DFT results

Calculations on MoSi2-type Au₂Al (I4/mmm) with MACE-MPA-0 (machine-learned potential) yield a volume per atom of 16.9 Å^3/atom.
Calculations on Pd with WC yield a density of electronic states g(E) within roughly 0.2 eV on either side of the Fermi level of 2.111 states/eV per atom and an average electron speed at the Fermi level of 2.897 10⁵ m/s.
Calculations on MnFePd6 (P4/mmm) with r2SCAN yield a magnetic moment per atom of 1.18 μ_B/atom.
With PBE, we obtain for cubic NbP (Fm3̄m) a density of electronic states g(E) within roughly 0.2 eV on either side of the Fermi level of 0.807 states/eV per atom and a relative total energy (I41md phase taken as zero) of 399.5 meV per atom.
Calculations on zinc-blende GaN (F4̄3m) (in the AlN lattice) with HSE06 yield a theoretical bandgap of 3.47 eV. When unstrained GaN (zincblende, F-43m) is measured, the band gap is 3.24 eV (300 K, direct).
With PBEsol, we obtain for rhombohedral ScGa₂AlO₆ (R3) a theoretical minimum direct band gap of 3.854 eV.
With PBE, we obtain for cubic perovskite BaTiO₃ a mass density of 5.902 g/cm3, an average nearest-neighbor distance ⟨d_NN⟩ of 2.184 Å, a cell parameter a of 4.033 Å and a mean Ba-site bond distance (CN = 12) of 2.852 Å. When BaTiO3 (Pm-3m) is measured, the density is 6.017 g/cm³ (cubic, above 393 K) and a = 4 Å (cubic perovskite, high-temperature paraelectric phase).
With LDA, we obtain for trigonal GaAlBN₃ (P3m1) a volume per atom of 9.1 Å^3/atom.
With PBE+D3(BJ), we obtain for α-quartz GeO₂ a C33 of 115.0 GPa, a C44 of 33.70 GPa, a Poisson's ratio ν_H in the Hill approximation of 0.241, a polycrystalline P-wave velocity of 4.339 km s⁻¹, a speed of sound (shear waves, polycrystal) of 2.534 km s⁻¹ and a Debye temperature (elastic) of 351.0 K. In experiments on it, the C33 is 118.8 GPa (single crystal, Brillouin scattering), the C44 is 38.6 GPa (single crystal, Brillouin scattering), the longitudinal speed of sound is 4.1 km/s (α-quartz, polycrystal) and the transverse speed of sound is 2.55 km/s (α-quartz, polycrystal). In experiments on GeO2 (amorphous), the Poisson's ratio is 0.192. In experiments on GeO2 (tetragonal, P42/mnm), the Debye temperature is 870 K.
With PET-MAD-S 1.6 (machine-learned potential), we obtain for monoclinic TaVS₅ (Pm) (P = 3 GPa) a volume per atom of 19.9 Å^3/atom.
With SevenNet-0 (machine-learned potential), we obtain for tetragonal Pb₂TiNbO₆ (P4/mmm) a volume per atom of 13.3 Å^3/atom.
With PBEsol, we obtain for InGaSeTe (Fmmm) (+1.5% uniaxial strain along [010]) a theoretical bandgap of 0.00 eV.
Calculations on ZrVSiGe (Pm) with revPBE yield a density of electronic states g(E) within roughly 0.2 eV on either side of the Fermi level of 0.676 states/eV per atom.
Calculations on rhombohedral Y₂ScInN₄ (R3m) (biaxially strained by -1.2% in the (112̄0) plane) with PBEsol yield a directionally averaged hole effective mass (harmonic mean) of 0.420 m_e, a total energy per atom referenced to zero strain of 4.691 meV per atom and an average in-plane stress (tensile positive) of -4.708 GPa.
With PET-OMAD-S (machine-learned potential), we obtain for orthorhombic Si₇C₃Ge₄ (Imm2) a volume per atom of 15.8 Å^3/atom.
With PBE, we obtain for tetragonal TaMo₃ (P4/mmm) a volume per atom of 16.4 Å^3/atom.
With PBEsol+D3(BJ), we obtain for B2NP (Cm) (+2.4% uniaxial strain along [001]) a volume per atom of 9.5 Å^3/atom.
Calculations on cubic TiSiO₄ (F4̄3m) (in the ZrSiO₄ lattice) with PBE yield a bulk modulus B_0 of 61 GPa.
Calculations on rhombohedral AuIn (R3̄m) with PBE+D3(BJ) yield a volume per atom of 22.0 Å^3/atom.
Calculations on trigonal In₃GaN₄ (P3m1) with LDA (remark: without LO-TO splitting) yield a highest Γ-point phonon frequency of 670 1/cm.
Calculations on tetragonal CdTeMoO₆ (P4̄2₁m) (biaxially strained by +1% in the (001) plane) with PET-MAD-S 1.6+D3(BJ) (machine-learned potential) yield a volume per atom of 14.0 Å^3/atom. Experiment gives unstrained CdTeMoO6 (P-421m) a volume of 14.05 Å³/atom (diffraction).
Calculations on GeSiCSn (Pmm2) with PET-OMAD-S (machine-learned potential) yield an E_form of 0.42 eV per atom.
Calculations on trigonal TaWMo₃N₅ (P3m1) with PET-OMAD-S (machine-learned potential) yield a C44 of 109.4 GPa.
Calculations on trigonal GaBN₂ (P3m1) (+1.6% biaxial (0001) strain at constant perpendicular cell length) with HSE06@PBE yield a theoretical minimum direct band gap of 4.409 eV.
Calculations on Ga2SiO5 (Pnma) (-1% biaxial strain in the (010) plane) with GFN1-xTB (tight binding) yield a total energy per atom referenced to zero strain of 1.419 meV per atom and an average in-plane stress (tensile positive) of -1.842 GPa.
Calculations on CdZn5S3Se3 (Cm) with GLLB-SC yield a CBM effective mass of 0.16 m_e.
Calculations on hexagonal Pb₃Se₂Te (P6̄m2) with PBEsol yield an E_form of -0.35 eV per atom.
With PBE, we obtain for orthorhombic PtGe (Pnma) (in the NiGe lattice) an average nearest-neighbor distance ⟨d_NN⟩ of 2.419 Å and a mean Pt-site bond distance (CN = 10) of 2.591 Å.
Calculations on cubic KCaZrTaO₆ (F4̄3m) (P = 8 GPa) with HSE06@PBE yield a theoretical minimum direct band gap of 4.693 eV.
Calculations on orthorhombic MoRe₃ (Pmm2) with MACE-MPA-0 (machine-learned potential) (remark: without LO-TO splitting) yield a highest Γ-point phonon frequency of 140 1/cm.
Calculations on tetragonal HfGeO₄ (P4̄m2) with LDA yield a theoretical minimum direct band gap of 0.922 eV.
Calculations on Cd4SeTe3 (Pmm2) with WC yield a CBM effective mass of 0.04 m_e.